Computed values

Q: What does rVV10 give for trigonal Ge2 Te5 V2 (P3m1)?
A: The magnetic moment per atom is 0.49 μB/atom.

Q: What does GW (G₀W₀@PBE) give for 2H-copper gallium oxide (P6_3/mmc)?
A: The calculated lowest direct bandgap is 3.040 eV.
In experiments on CuGaO2 (Pna21), the band gap is 1.47 eV (powder, diffuse reflectance absorption edge).

Q: What does PBE give for monoclinic In2 N4 Sc1 Y1 (Cm) (under biaxial strain of +2% in the (100) plane, other dimensions fixed)?
A: The ΔE vs. the undeformed cell is 12.17 meV per atom and the ⟨σ∥⟩ (tension positive) is 7.322 GPa.

Task: estimate the revPBE result for tetragonal Ca2 Nb1 O6 Ru1 (P4/mmm) (at 1.5 gigapascals).
Answer: electronic DOS in a window of about ±0.2 eV centered on the Fermi energy 0.296 states/eV per atom and largest single-site spin moment (m_max) 0.000 μB

Task: estimate the r2SCAN result for tetragonal Al1 In2 P3 (I-4m2) (keeping the In2AlAs3 lattice).
Answer: calculated lowest direct bandgap 1.119 eV

Q: What does LAK give for tetragonal Ca1 O6 Pb1 Ti2 (P4/mmm)?
A: The average electron effective mass is 0.70 mₑ.

Task: estimate the PBEsol result for Pt3PdGeSi3 (Pm) (-3.6% uniaxial strain along [010], other dimensions held).
Answer: electronic DOS in a window of about ±0.2 eV centered on the Fermi energy 0.239 states/eV per atom, ΔE vs. the undeformed cell 15.69 meV per atom and uniaxial tensile stress (negative in compression) -9.286 GPa

Task: estimate the GLLB-SC result for monoclinic Ga4 N6 Sc1 Y1 (Cm) (under biaxial strain of +2.4% in the (001) plane, other dimensions fixed).
Answer: average electron effective mass 0.37 mₑ